AM05 gives Aurivillius-phase SrBi$_2$Nb$_2$O$_9$ (Cmc2$_1$) a volume of 13.9 Å³/atom. When SrBi2Nb2O9 (Cmc21) is measured, the volume is 13.53 Å³/atom (diffraction).
PBE+D3 gives 1T-TiSe$_2$ (P$\bar{3}$m1) a K$_0$ of 44 GPa.
HSEsol gives zincblende ZnS (F$\bar{4}$3m) a K$_0$ of 82 GPa. Experimentally, ZnS (F-43m) has a bulk modulus of 75.2 GPa (sphalerite, isotropic polycrystal average).
PBE+D3 predicts that 1:2 ordered perovskite Ba$_3$MgTa$_2$O$_9$ has a static k value of 30.6. When it is measured, the static permittivity is 24 (ceramic, microwave frequency).
B3LYP predicts that ErPt2 (Fd-3m) has a lattice parameter along the a axis of 7.702 angstrom. Experimentally, it has a = 7.575 Å (diffraction).
HSEsol gives BaMn$_2$As$_2$ (I4/mmm) a volume of 23.2 Å³/atom.
an optimally tuned hybrid with spin-orbit coupling gives K$_2$Sn$_2$S$_5$ (C2/c) (on the r2SCAN+rVV10 structure) a theoretical smallest direct gap of 3.13 eV.
HSE06, corrected for spin-orbit coupling gives ZrTe$_3$O$_8$ (Ia$\bar{3}$) a theoretical smallest direct gap of 5.00 eV.